Simulation summary

Q: What does TASK give for SiSn$_3$O$_8$ in C2/m, #12?
A: The calculated band-gap energy is 3.01 eV.

Q: What does HISS+SOC give for In2Al4P3Bi3 in P3m1 (on the lattice of In2Al4P3Sb3) (remark: doubtful: so small a gap may close between the k-points)?
A: The calculated band-gap energy is 0.03 eV.

Task: estimate the evGW@r2SCAN result for InGa4Sb5 in I-4m2.
Answer: calculated band-gap energy 0.78 eV

Task: estimate the r2SCAN+D4 result for CuC$_2$N$_2$Se$_2$ in P$\bar{1}$, #2.
Answer: calculated band-gap energy 0.37 eV

Task: estimate the hybrid DFT (HSE06) result for Si$_2$GeSn in P3m1, #156 ((10$\bar{1}$0) biaxial strain, ε = -3%).
Answer: calculated band-gap energy 0.00 eV

Q: What does hybrid DFT (HSE06) give for TiNiSi$_4$ in R$\bar{3}$m, #166 (+1.5% axial strain in the [11$\bar{2}$0] direction)?
A: The calculated band-gap energy is 0.00 eV.

Q: What does hybrid DFT (HSE06) give for Co$_3$Ir$_3$Ni$_2$Si$_4$ in I$\bar{4}$2m, #121?
A: The calculated band-gap energy is 0.00 eV.

Task: estimate the LAK result for Sc2O2S in P-3m1.
Answer: calculated band-gap energy 2.71 eV

Task: estimate the hybrid DFT (HSE06) result for Rb$_2$Zn$_2$OSe$_2$ in C2/m, #12.
Answer: calculated band-gap energy 2.95 eV

Q: What does DFT (PBEsol) give for RbNCO in R3m?
A: The calculated band-gap energy is 4.32 eV.

Q: What does hybrid DFT (HSE06) give for Cd$_2$Hg$_3$STe$_4$ in Cm, #8 (-1.6% axial strain in the [010] direction)?
A: The calculated band-gap energy is 0.32 eV.

Q: What does DFT (r2SCAN) give for HfAuAl in F$\bar{4}$3m, #216?
A: The calculated band-gap energy is 0.82 eV.

Q: What does DSH give for SbAsS3 in Pmn21?
A: The calculated band-gap energy is 1.66 eV.
Measurements on SbAsS3 (amorphous) find an optical gap of 1.93 eV (film, 298 K, indirect allowed Tauc fit, as-prepared, optical transmission).

Task: estimate the hybrid DFT (HSE06) result for Ca2BiBr in R-3m (+2% uniaxial strain along [0001]).
Answer: calculated band-gap energy 1.11 eV

Task: estimate the hybrid DFT (HSE06) result for Sr$_6$SiGeO$_2$ in Imm2, #44 (pressurized to 1 GPa).
Answer: calculated band-gap energy 0.58 eV

Task: estimate the HSE06+D3(BJ) result for SiP in R-3m (at 1.5 GPa).
Answer: calculated band-gap energy 0.31 eV
In the lab, SiP (Cmc21) at ambient pressure shows a band gap of 1.71 eV.

Task: estimate the optPBE-vdW result for Se$_2$O in C2, #5 (remark: doubtful: it relaxed to a cell whose proportions differ from the given one's by over 8%).
Answer: calculated band-gap energy 1.00 eV

Q: What does hybrid DFT (HSE06) give for In3AlN4 in R-3m?
A: The calculated band-gap energy is 1.85 eV.

Task: estimate the hybrid DFT (HSE06) result for BAl$_2$As$_2$Sb in Pm, #6.
Answer: calculated band-gap energy 1.48 eV

Task: estimate the hybrid DFT (HSE06) result for Hg$_2$Mg$_4$SeTe$_5$ in P3m1, #156.
Answer: calculated band-gap energy 0.70 eV

Q: What does AM05 give for CsKPdH$_2$ in I4mm, #107?
A: The calculated band-gap energy is 1.16 eV.

Q: What does DFT (PBEsol) give for MgAg2SiS4 in I-42m (at 4 GPa)?
A: The calculated band-gap energy is 1.66 eV.

Q: What does DD-RSH-CAM give for SOI$_2$ in P2$_1$/m, #11?
A: The calculated band-gap energy is 2.39 eV.

Task: estimate the TPSS result for I$_2$BrF in C2/m, #12.
Answer: calculated band-gap energy 1.01 eV